Calculated properties

- F6 K1 Li1 Si1 (space group F-43m, cubic): r²SCAN+U, at the ground state's structure predicted position of the Eu(II) 5d state below the host CB edge 0.66 eV
- double perovskite Ca2ZnTeO6: a hybrid's calculation of manganese's light (HSE06 ΔSCF on r²SCAN+U's structure, scaled to measurement) photon energy of Mn(II) emission 1.89 eV
- Ge1 La1 Ni1 (space group P-6m2, hexagonal), (10-11)-oriented surface, no spin: r²SCAN γ_surf 1.04 J/m²
- ZnTe doped to 10^20.6 cm⁻³ with lithium and grown at 1000 °C with the anion chemical potential a fraction 1 of the way from the anion-poor to the anion-rich limit: r²SCAN common logarithm of the number of holes per cubic centimeter 20.45, log10 of the solid solubility limit in atoms/cm³ 20.75, supersaturation Δμ -0.0417 eV
- Ca1 O6 Te1 Zr1 (space group P312, trigonal): r²SCAN net magnetization 0.00 μB per atom
- NaLaTiO4 (space group P4/nmm): r²SCAN density 4.91 g/cm³, E_compound − E_competing phases 2 meV/atom, cohesive energy (E_coh) 6.25 eV atom⁻¹
- NaYTiO4 (space group P-421m): r²SCAN mean atomic volume 12.5 Å3/atom
- anion-initiated AlSb on Ge5Sn3 under +0.3% strain: PBE (remark: positive if it keeps its carrier in the second material) offset between the valence band maxima 0.308 eV, conduction band offset (CBO) 1.63 eV
- Ir1 Pd1 Rh2 (space group R-3m, rhombohedral): r²SCAN (remark: the magnetic order is undecided) maximum local magnetic moment 0.16 μ_B, saturation magnetisation μ_0M_s 0.08 T, magnitude of the spin polarization at the Fermi level 3 %, lowest energy among non-FM spin configurations, referenced to FM 0.0 meV per magnetic atom
- ⅔ CH3 + ⅓ H on Ge(111) at +1% strain: GGA-PBEsol (remark: counted from the hydrogen-terminated face) surface stress increment 0.00472 N/m
- SnS, doped with 10^19.6 cm⁻³ Na, grown at 500 °C with anion share 0.8: r²SCAN common logarithm of the number of holes per cubic centimeter 19.98, acceptor depth 0.00141 eV, log10 of the compensating charge density in e/cm³ 13.79, supersaturation Δμ -0.290 eV
- Na4 O10 Sb2 Zn3 (space group Cm, monoclinic): r²SCAN mean atomic volume 11.9 Å3/atom
- LuSiCN (space group R-3m): r²SCAN net magnetization 0.00 μB per atom
- Ba1 Cu1 Sb1 (space group P63/mmc, hexagonal), (0001)-oriented surface: GGA-PBE γ_surf 0.70 J/m²
- Ca1 Ir2 La2 (space group Cmmm, orthorhombic): r²SCAN+rVV10 density 8.58 g/cm³, E_compound − E_competing phases 65 meV/atom, cohesive energy (E_coh) 5.72 eV atom⁻¹, DOS(EF) 0.42 per eV per atom
- 1T-silicon ditelluride: r²SCAN+rVV10 net magnetization 0.00 μB per atom